Task: estimate the r2SCAN meta-GGA result for Sc4AlN3 (P63/mmc).
Answer: r2SCAN full-QHA average linear CTE at 300 K 8.7 ppm/K and fraction of the positive contribution to thermal expansion canceled by modes with negative Grüneisen parameters at 300 K (r2SCAN) 0.00 %

Q: What does r2SCAN meta-GGA give for Sc$_3$TiO$_6$ (scandium titanium oxide) (Ia$\bar{3}$)?
A: The r2SCAN full-QHA average linear CTE at 300 K is 7.7 ppm/K and the fraction of the positive contribution to thermal expansion canceled by modes with negative Grüneisen parameters at 300 K (r2SCAN) is 1 %.

Q: What does r2SCAN meta-GGA give for intermetallic LaFe$_4$Al$_8$ (I4/mmm)?
A: The r2SCAN full-QHA average linear CTE at 300 K is 12.2 ppm/K and the fraction of the positive contribution to thermal expansion canceled by modes with negative Grüneisen parameters at 300 K (r2SCAN) is 0.00 %.

Q: What does r2SCAN meta-GGA give for Zn2SnO4 (P4122)?
A: The r2SCAN full-QHA average linear CTE at 300 K is 7.5 ppm/K and the fraction of the positive contribution to thermal expansion canceled by modes with negative Grüneisen parameters at 300 K (r2SCAN) is 0.00 %.

Q: What does r2SCAN meta-GGA give for Ti2TaC3 (Immm)?
A: The r2SCAN full-QHA average linear CTE at 300 K is 5.9 ppm/K and the fraction of the positive contribution to thermal expansion canceled by modes with negative Grüneisen parameters at 300 K (r2SCAN) is 0.00 %.

Q: What does r2SCAN meta-GGA give for CuNiV$_4$O$_{12}$ (copper nickel vanadium oxide) (C2)?
A: The r2SCAN full-QHA average linear CTE at 300 K is 4.0 ppm/K and the fraction of the positive contribution to thermal expansion canceled by modes with negative Grüneisen parameters at 300 K (r2SCAN) is 26 %.

Task: estimate the r²SCAN+rVV10 result for Ba$_{10}$Bi$_4$O$_3$ (barium bismuth oxide) (I4/mmm).
Answer: r2SCAN full-QHA average linear CTE at 300 K 19.2 ppm/K and fraction of the positive contribution to thermal expansion canceled by modes with negative Grüneisen parameters at 300 K (r2SCAN) 0.00 %

Task: estimate the r2SCAN meta-GGA result for NiGaSn (F-43m).
Answer: r2SCAN full-QHA average linear CTE at 300 K 16.0 ppm/K and fraction of the positive contribution to thermal expansion canceled by modes with negative Grüneisen parameters at 300 K (r2SCAN) 0.00 %

In experiments on Zn3V2O8 (Cmce), the linear thermal expansion coefficient is 18.1 10⁻⁶/K (298 to 873 K, mean coefficient).
Q: What does r2SCAN meta-GGA give for Zn$_3$V$_2$O$_8$ (zinc vanadium oxide) (Cmce)?
A: The r2SCAN full-QHA average linear CTE at 300 K is 11.2 ppm/K and the fraction of the positive contribution to thermal expansion canceled by modes with negative Grüneisen parameters at 300 K (r2SCAN) is 0.00 %.

Task: estimate the r2SCAN meta-GGA result for Ca$_6$SnO$_8$ (calcium tin oxide) (Fm$\bar{3}$m).
Answer: r2SCAN full-QHA average linear CTE at 300 K 11.2 ppm/K and fraction of the positive contribution to thermal expansion canceled by modes with negative Grüneisen parameters at 300 K (r2SCAN) 0.00 %

Q: What does r2SCAN meta-GGA give for Ru2Rh (Cmcm)?
A: The r2SCAN full-QHA average linear CTE at 300 K is 7.0 ppm/K and the fraction of the positive contribution to thermal expansion canceled by modes with negative Grüneisen parameters at 300 K (r2SCAN) is 0.00 %.

Q: What does r2SCAN meta-GGA give for corundum-type Mg$_4$Ta$_2$O$_9$?
A: The r2SCAN full-QHA average linear CTE at 300 K is 8.3 ppm/K and the fraction of the positive contribution to thermal expansion canceled by modes with negative Grüneisen parameters at 300 K (r2SCAN) is 0.00 %.

Q: What does r2SCAN meta-GGA give for orthorhombic LaScO3 (Pnma)?
A: The r2SCAN full-QHA average linear CTE at 300 K is 7.9 ppm/K and the fraction of the positive contribution to thermal expansion canceled by modes with negative Grüneisen parameters at 300 K (r2SCAN) is 0.00 %.

Q: What does r2SCAN meta-GGA give for SrCu$_3$Sn$_4$O$_{12}$ (strontium copper tin oxide) (Im$\bar{3}$)?
A: The r2SCAN full-QHA average linear CTE at 300 K is 6.1 ppm/K and the fraction of the positive contribution to thermal expansion canceled by modes with negative Grüneisen parameters at 300 K (r2SCAN) is 0.00 %.

Task: estimate the r²SCAN+rVV10 result for SbSiTe₃ (#148).
Answer: r2SCAN full-QHA average linear CTE at 300 K 13.1 ppm/K, fraction of the positive contribution to thermal expansion canceled by modes with negative Grüneisen parameters at 300 K (r2SCAN) 0.00 %, r²SCAN coefficient of thermal expansion along the direction of lowest expansion at 300 K 10.1 ppm/K and largest principal value of the r²SCAN thermal expansion tensor at 300 K 15.6 ppm/K

Task: estimate the r²SCAN+rVV10 result for intermetallic Zr$_5$Sn$_3$ (P6$_3$/mcm).
Answer: r2SCAN full-QHA average linear CTE at 300 K 8.2 ppm/K and fraction of the positive contribution to thermal expansion canceled by modes with negative Grüneisen parameters at 300 K (r2SCAN) 0.00 %

Q: What does r2SCAN meta-GGA give for In2TiO5 (Pnma)?
A: The r2SCAN full-QHA average linear CTE at 300 K is 6.4 ppm/K and the fraction of the positive contribution to thermal expansion canceled by modes with negative Grüneisen parameters at 300 K (r2SCAN) is 4 %.

Task: estimate the r2SCAN meta-GGA result for Sr$_3$Ga$_3$N$_5$ (strontium gallium nitride) (P$\bar{1}$).
Answer: r2SCAN full-QHA average linear CTE at 300 K 8.7 ppm/K and fraction of the positive contribution to thermal expansion canceled by modes with negative Grüneisen parameters at 300 K (r2SCAN) 0.00 %

Task: estimate the r2SCAN meta-GGA result for Sr5La5CuNi4O20 (P1).
Answer: r2SCAN full-QHA average linear CTE at 300 K 12.4 ppm/K and fraction of the positive contribution to thermal expansion canceled by modes with negative Grüneisen parameters at 300 K (r2SCAN) 0.00 %

Q: What does r2SCAN meta-GGA give for Nb3C (Pmmn)?
A: The r2SCAN full-QHA average linear CTE at 300 K is 5.2 ppm/K and the fraction of the positive contribution to thermal expansion canceled by modes with negative Grüneisen parameters at 300 K (r2SCAN) is 0.00 %.

When AlTi4N3 (P63/mmc) is measured, the linear thermal expansion coefficient is 9.7 10⁻⁶/K (dilatometry).
Q: What does r2SCAN meta-GGA give for 413 MAX phase AlTi$_4$N$_3$?
A: The r2SCAN full-QHA average linear CTE at 300 K is 7.3 ppm/K and the fraction of the positive contribution to thermal expansion canceled by modes with negative Grüneisen parameters at 300 K (r2SCAN) is 0.00 %.

Q: What does r2SCAN meta-GGA give for ZrMoN (zirconium molybdenum nitride) (P4/nmm)?
A: The r2SCAN full-QHA average linear CTE at 300 K is 6.0 ppm/K, the fraction of the positive contribution to thermal expansion canceled by modes with negative Grüneisen parameters at 300 K (r2SCAN) is 0.00 %, the r²SCAN coefficient of thermal expansion along the direction of lowest expansion at 300 K is 4.1 ppm/K and the largest principal value of the r²SCAN thermal expansion tensor at 300 K is 6.7 ppm/K.

Q: What does r2SCAN meta-GGA give for ScGe3 (Cmcm)?
A: The r2SCAN full-QHA average linear CTE at 300 K is 15.5 ppm/K and the fraction of the positive contribution to thermal expansion canceled by modes with negative Grüneisen parameters at 300 K (r2SCAN) is 0.00 %.

Task: estimate the r2SCAN meta-GGA result for WGeAs (C2/m).
Answer: r2SCAN full-QHA average linear CTE at 300 K 6.7 ppm/K and fraction of the positive contribution to thermal expansion canceled by modes with negative Grüneisen parameters at 300 K (r2SCAN) 0.00 %